First-principles data

* cubic MoPd₁₂ (space group Im3̄, #204): r2SCAN-L mean atomic volume 16 Å³/atom
* KNbSe2 (space group P63/mmc): DFT-r2SCAN mean atomic volume 23 Å³/atom; vs measured: volume 22.34 Å³/atom (diffraction)
* monoclinic ordered TiSi₁.₂₅Ge₀.₇₅ (space group Cm, #8): PET-OMat-S (machine-learned potential) mean atomic volume 15 Å³/atom
* tetragonal VAu₅Ag₂ (space group I4/mmm, #139): SevenNet-0 (machine-learned potential) mean atomic volume 18 Å³/atom
* trigonal BaMgAg₂V₂O₈ (space group P3̄, #147), uniaxially strained by -0.8% along [0001]: PET-OMat-S (machine-learned potential) mean atomic volume 14 Å³/atom
* orthorhombic HfSi₃C₄ (space group Amm2, #38), Amm2 configuration: PET-OMat-S (machine-learned potential) mean atomic volume 12 Å³/atom
* hexagonal Al₃BN₄ (space group P6̄m2, #187): DFT-PBEsol mean atomic volume 9 Å³/atom
* orthorhombic Cu₂HgSnS₄ (space group Aem2, #39): PET-OMat-S (machine-learned potential) mean atomic volume 22 Å³/atom
* rhombohedral V₉Re₄ (space group R3̄m, #166): PET-OMat-S (machine-learned potential) mean atomic volume 14 Å³/atom
* tetragonal Sr₃Zn (space group P4/mmm, #123): DFT-r2SCAN mean atomic volume 42 Å³/atom
* triclinic C₉H₅N (space group P1̄, #2): PET-MAD-S 1.6+D3(BJ) (machine-learned potential) mean atomic volume 11 Å³/atom; vs measured: volume 11.28 Å³/atom (120 K, diffraction)
* In2Al2PAs3 (space group Cmmm): rMS-RPBEl mean atomic volume 20 Å³/atom